Simulation summary

Compound  Symmetry  System  Theory  Result  experimental value
Hf2O8TiZr  Cmm2, #35  under biaxial strain of -2.4% in the (001) plane  r2SCAN  unit cell dimension a 6.592 Å; length of lattice vector b 6.614 Å; lattice parameter c 6.442 Å; mass density 7.380 g/cm^3; average nearest-neighbor distance 1.994 Å; minimum first-shell coordination distance d_min of Hf 2.022 Å  -
MgMnPt2  Pmmm, #47  -  r2SCAN  unit cell dimension a 3.516 Å; length of lattice vector b 4.153 Å; lattice parameter c 4.154 Å; mass density 12.85 g/cm^3; average nearest-neighbor distance 2.721 Å; minimum first-shell coordination distance d_min of Pt 2.721 Å  -
Ag2GeHgSe2Te2  Fmm2, #42  [100] axis strained uniaxially by +1.5%  r2SCAN  unit cell dimension a 8.770 Å; length of lattice vector b 8.867 Å; lattice parameter c 12.17 Å; mass density 6.334 g/cm^3; average nearest-neighbor distance 2.562 Å; minimum first-shell coordination distance d_min of Se 2.401 Å  -
Na2LaBiTeS3  Pm  -  r2SCAN  unit cell dimension a 7.346 Å; length of lattice vector b 4.237 Å; lattice parameter c 7.409 Å; mass density 4.753 g/cm^3; average nearest-neighbor distance 2.878 Å; β angle of the conventional unit cell 110.7 deg  -
In4GaAsSb4  Imm2  -2.4% biaxial strain in the (001) plane  r2SCAN  unit cell dimension a 4.407 Å; length of lattice vector b 4.407 Å; lattice parameter c 32.68 Å; mass density 5.707 g/cm^3; average nearest-neighbor distance 2.717 Å; minimum first-shell coordination distance d_min of Sb 2.666 Å  -
Ba2InAlO5  Imma  -  r2SCAN  unit cell dimension a 5.860 Å; length of lattice vector b 15.33 Å; lattice parameter c 6.134 Å; mass density 5.983 g/cm^3; average nearest-neighbor distance 2.083 Å  -
AlCa2Ga3  Cm, #8  -  r2SCAN  unit cell dimension a 10.56 Å; length of lattice vector b 4.522 Å; lattice parameter c 7.383 Å; mass density 4.114 g/cm^3; average nearest-neighbor distance 2.778 Å; β angle of the conventional unit cell 133.6 deg  -
Cs2F6Pd  P-3m1, #164  external pressure of 5 GPa  r2SCAN  unit cell dimension a 5.995 Å; lattice parameter c 4.689 Å; mass density 5.532 g/cm^3; average nearest-neighbor distance 2.140 Å; minimum first-shell coordination distance d_min of F 1.913 Å; longest F–X distance (X = first-shell neighbor) 1.913 Å  -
As2CdSn2  R-3m, #166  -  r2SCAN  unit cell dimension a 4.063 Å; lattice parameter c 25.89 Å; mass density 6.727 g/cm^3; average nearest-neighbor distance 2.791 Å; minimum first-shell coordination distance d_min of Sn 2.760 Å; longest Sn–X distance (X = first-shell neighbor) 2.760 Å  -
Pd8STe  P-4, #81  under biaxial strain of -0.8% in the (001) plane  r2SCAN  unit cell dimension a 5.251 Å; lattice parameter c 5.790 Å; mass density 10.52 g/cm^3; average nearest-neighbor distance 2.425 Å; minimum first-shell coordination distance d_min of S 2.389 Å; longest S–X distance (X = first-shell neighbor) 2.437 Å  -
Rh2TaV5  P-4m2, #115  -  r2SCAN  unit cell dimension a 4.802 Å; lattice parameter c 4.866 Å; mass density 9.494 g/cm^3; average nearest-neighbor distance 2.472 Å  -
FeB-type titanium monosilicide  -  under biaxial strain of -0.5% in the (001) plane  r2SCAN  unit cell dimension a 6.471 Å; length of lattice vector b 3.617 Å; lattice parameter c 5.000 Å; mass density 4.311 g/cm^3; average nearest-neighbor distance 2.473 Å; minimum first-shell coordination distance d_min of Si 2.384 Å  TiSi (Pnma): a = 6.55, b = 3.64, c = 4.99 Å (published cell of synthetic TiSi, on the paper's own axes); unstrained TiSi (Pnma): density 4.21 g/cm³ (X-ray)